Q: What does PET-OMAD-S (machine-learned potential) give for CaCu2GaAl in I-4m2?
A: The atomic volume is 17.2 Å3/atom.

Task: estimate the r2SCAN+D3(BJ)-ATM result for Ba3Lu4O9 in R32.
Answer: atomic volume 16.0 Å3/atom
In experiments on Ba3Lu4O9 (R3), the volume is 16.24 Å³/atom (diffraction).

Q: What does PET-OMAD-S (machine-learned potential) give for CaIn2P2 in R-3m?
A: The atomic volume is 24.2 Å3/atom.
As measured, CaIn2P2 (P63/mmc) has a volume of 24.39 Å³/atom (90 K, diffraction).

Q: What does PET-MAD-S 1.6+D3(BJ) (machine-learned potential) give for In4AlAs4Sb in R3m?
A: The atomic volume is 28.2 Å3/atom.

Task: estimate the DFT-LDA result for HgGaTeI in P3m1.
Answer: atomic volume 31.8 Å3/atom

Task: estimate the BEEF-vdW result for BaSr3Ni4Si4 in I4mm.
Answer: atomic volume 24.6 Å3/atom

Q: What does GGA-PBEsol give for NbVB4 in Pmmm (1 + 1 superlattice)?
A: The atomic volume is 8.4 Å3/atom.

Task: estimate the SevenNet-0 (machine-learned potential) result for magnesium selenate (MgSeO4) in I-4.
Answer: atomic volume 19.6 Å3/atom

Q: What does SG4 give for LiY4Zn2Al in R-3m?
A: The atomic volume is 22.8 Å3/atom.

Q: What does r2SCAN+rVV10+SOC give for Pb4SSeTe2 in R3m?
A: The atomic volume is 30.5 Å3/atom.

Q: What does HISS give for Mg3Zr2 in R-3m (+3% biaxial strain in the (0001) plane)?
A: The atomic volume is 24.9 Å3/atom.

Q: What does HSE06 hybrid DFT give for Nb2Ni in P6_3/mmc?
A: The atomic volume is 15.4 Å3/atom.

Task: estimate the HSE06 hybrid DFT result for CaLaCu in Cmcm.
Answer: atomic volume 31.6 Å3/atom

Task: estimate the DFT-LDA result for zinc aluminum telluride (ZnAl2Te4) in P-42m.
Answer: atomic volume 28.7 Å3/atom

Q: What does r2SCANh give for thallium bismuth sulfide (TlBiS2) in R-3m?
A: The atomic volume is 27.2 Å3/atom.
When TlBiS2 (R-3m) is measured, the volume is 26.59 Å³/atom (295 K, diffraction).

Q: What does HSE06 hybrid DFT give for ZrCu5P in P4/mmm?
A: The atomic volume is 14.7 Å3/atom.

Q: What does GGA-PBEsol give for CsInSe2 in C2/c?
A: The atomic volume is 36.6 Å3/atom.

Q: What does GGA-PBEsol give for BaRh2Sn in R-3m?
A: The atomic volume is 24.6 Å3/atom.

Q: What does r2SCAN meta-GGA give for Ca2AgZn2 in Immm?
A: The atomic volume is 23.0 Å3/atom.

Task: estimate the GGA-PBEsol result for Li4OCl2 in I4/mmm.
Answer: atomic volume 13.0 Å3/atom

Task: estimate the PET-OMat-S (machine-learned potential) result for MgSc2In in P4/mmm.
Answer: atomic volume 22.6 Å3/atom

Q: What does rVV10 give for AlInO2Cl2 in Pmm2?
A: The atomic volume is 17.5 Å3/atom.

Q: What does rVV10 give for HfZrNbTe6 in P3m1 (+0.8% biaxial strain in the (0001) plane)?
A: The atomic volume is 30.3 Å3/atom.

Task: estimate the r2SCAN meta-GGA result for In7NAs6 in R3.
Answer: atomic volume 26.2 Å3/atom